DFT results

## 2H-NbS2 (space group P63/mmc)
BEEF-vdW results
lowest zone-center optical phonon frequency (negative if imaginary): 18.78 cm-1

## orthorhombic RuV5 (space group Cmmm), +1.5% biaxial strain in (100), no Poisson relaxation
HISS+SOC results
average DOS within approximately ±0.2 eV of the Fermi level: 0.597 states/eV per atom
ΔE vs. the undeformed cell: 9.791 meV/atom
average in-plane stress (tensile positive): 7.808 GPa

## trigonal NbHfSi2C4 (space group P3m1)
DFT-HSE06 results
average DOS within approximately ±0.2 eV of the Fermi level: 0.328 states/eV per atom
G_Hill: 55.93 GPa
Young's modulus (Voigt–Reuss–Hill average): 153.1 GPa
stiffness matrix element C11: 306.3 GPa
stiffness matrix element C12: 136.3 GPa
stiffness matrix element C13: 120.0 GPa

## orthorhombic ZrRb2ClI2Br3 (space group Fmm2)
PET-MAD-S 1.6 (machine-learned potential) results
mean atomic volume: 37.1 Å³/atom

## cubic KRbNaAs (space group F-43m)
PET-MAD-S 1.6 (machine-learned potential) results
enthalpy of formation: -0.28 eV atom⁻¹

## rhombohedral ZnHg4SeTe4 (space group R3m)
vdW-DF-cx results
calculated VBM–CBM gap: 0.00 eV

## trigonal Sr2CN2F2 (space group P-3m1)
DFT-PBEsol results
lowest zone-center optical phonon frequency (negative if imaginary): 70.77 cm-1
mean electronic dielectric constant ε∞: 2.703
κL perpendicular to c at 300 K: 6.264 W m⁻¹ K⁻¹
directionally averaged long-wavelength refractive index: 1.644
refractive index difference ne − no: 0.197

## cubic FeSi2 (space group Fm-3m), biaxial ε∥ = +2.4%, (001) plane
WC results
remark: without LO-TO splitting
highest phonon wavenumber at q = 0 (without LO–TO splitting): 334 cm-1

## orthorhombic Al2Ga2N3P (space group Pmm2)
PET-OMAD-S (machine-learned potential) results
incompressibility: 147 GPa

## BaCO3 (space group R3m), +1% biaxial strain in the (0001) plane
HSEsol results
calculated VBM–CBM gap: 6.39 eV

## monoclinic In2Ag3I5 (space group C2/m)
DFT-r2SCAN results
remark: doubtful
hole effective mass (harmonic mean over directions): 0.701 m₀

## triclinic Al2Be2Si2P5N (space group P1), -2.4% [100] uniaxial strain
DFT-HSE06 results
calculated direct gap Eg,dir: 1.638 eV

## monoclinic ZnAuLa2 (space group Pm)
DFT-HSE06 results
enthalpy of formation: -0.56 eV atom⁻¹

## tetragonal CuLiAuPSe4 (space group I-4), +1.5% [001] uniaxial strain
MGGAC results
calculated VBM–CBM gap: 1.33 eV

## tetragonal AgRbCl2 (space group P4/nmm)
DFT-HSE06 results
enthalpy of formation: -1.33 eV atom⁻¹

## Sr2CrNbO6 (space group C2/m), +3% uniaxial strain along [010]
DFT-HSE06 results
remark: not the ground state; without LO-TO splitting
highest phonon wavenumber at q = 0 (without LO–TO splitting): 844 cm-1

## monoclinic Ni6Zr2HfSc3 (space group C2/m)
HISS results
calculated VBM–CBM gap: 0.00 eV

## c-Zr3N4 (space group I-43d), biaxial ε∥ = -0.5%, (110) plane
DFT-HSE06 results
remark: without LO-TO splitting
highest phonon wavenumber at q = 0 (without LO–TO splitting): 690 cm-1

## triclinic TaLa2NaS2O4 (space group P1)
DFT-PBEsol results
mean atomic volume: 17.7 Å³/atom

## cubic Y2BaO4 (space group Fd-3m)
BEEF-vdW results
incompressibility: 101 GPa

## wurtzite BP (space group P63mc)
PBEsol+D3(BJ) results
mean atomic volume: 11.5 Å³/atom
experiment: BP (F-43m): volume 11.77 Å³/atom (diffraction)

## LaRh2Si2N (space group I4/mmm)
DFT (LDA) results
enthalpy of formation: -1.28 eV atom⁻¹

## chalcopyrite ZnSiN2
PBEsol on HSE06 bands + spin-orbit coupling results
spherically averaged electron mobility μn (300 K): 393.1 cm² V⁻¹ s⁻¹
μe in the basal plane at 300 K: 440.6 cm² V⁻¹ s⁻¹
μe along c at 300 K: 298.1 cm² V⁻¹ s⁻¹
mean mobility of electrons parallel to the strained plane at T = 300 K: 440.6 cm² V⁻¹ s⁻¹
electron mobility μe normal to the strain plane at 300 K: 298.1 cm² V⁻¹ s⁻¹
direction-averaged hole drift mobility at 300 K: 45.00 cm² V⁻¹ s⁻¹

## monoclinic Cd2Cu2Ba2S5 (space group C2/m)
DD-RSH-CAM+SOC results
calculated direct gap Eg,dir: 2.715 eV
experiment: band gap 2.21 eV (UV-vis diffuse reflectance)